Simulation summary

[PBE] Hg₂AsBr (space group P3m1): a = 4.221 Å, cell length c = 7.561 Å, D_calc = 7.915 g/cc, average nearest-neighbour interatomic distance = 2.796 Å
[HSE06@PBE] AlIn3O6 (space group R3): computed energy band gap = 3.06 eV
[LDA] Co (space group Fm3̄m): B0 = 286 GPa [observed: bulk modulus 182 GPa (300 K)]
[r²SCAN] LiHg₂Si₂ (lithium mercury silicide) (space group P4/mbm), on the lattice of LiRh2Si2: average nearest-neighbour interatomic distance = 2.415 Å, mean distance between the mercury site and the 13 closest atoms = 2.745 Å
[MACE-MPA-0 (machine-learned potential)] ordered Sn₀.₅Ge₀.₅Se, freestanding sheet, +2.4% biaxial strain in its plane: strain energy Es = 8.275 meV atom⁻¹, mean in-plane stress (σxx + σyy)/2 (negative in compression) = 1.135 N/m
[PBEsol] rutile (TiO₂), +0.75% biaxial strain in the (001) plane (remark: doubtful): frequency of the lowest Γ-point optical mode (negative values denote imaginary frequencies) = 25.57 1/cm
[LDA] Pd3P2S8 (space group P-3m1), -1.5% biaxial strain in the (0001) plane: hole effective mass (harmonic mean over directions) = 1.106 m_e
[SevenNet-l3i5+D3(BJ) (machine-learned potential)] LaYO3 (space group P3m1), -0.5% biaxial strain in the (10-10) plane: strain energy Es = 0.161 meV atom⁻¹, ⟨σ∥⟩ (tension positive) = -0.340 GPa
[LDA] hexagonal Y₂O₃ (space group P3̄m1): mean atomic volume = 12.9 Å3/atom [observed: Y2O3 (Ia-3): volume 14.90 Å³/atom (295 K, diffraction)]
[PBEsol] GaAlPAs (space group R3m), +1% biaxial strain in the (11-20) plane, other dimensions held (remark: without LO-TO splitting): maximum zone-center phonon frequency (no LO-TO splitting) = 410 1/cm
[PBEsol] K2NiF4-type Sr₂MoO₄, +3% biaxial strain in the (001) plane: (001) out-of-plane strain = -2.341 %
[PBEsol] Ga₂Al₂SnO₈ (gallium aluminum tin oxide) (space group C2/m), -1% biaxial strain in the (001) plane: a = 11.76 Å, unit cell dimension b = 3.009 Å, cell length c = 9.553 Å, D_calc = 5.173 g/cc, average nearest-neighbour interatomic distance = 1.865 Å, shortest Al–X distance (X in the first shell) = 1.853 Å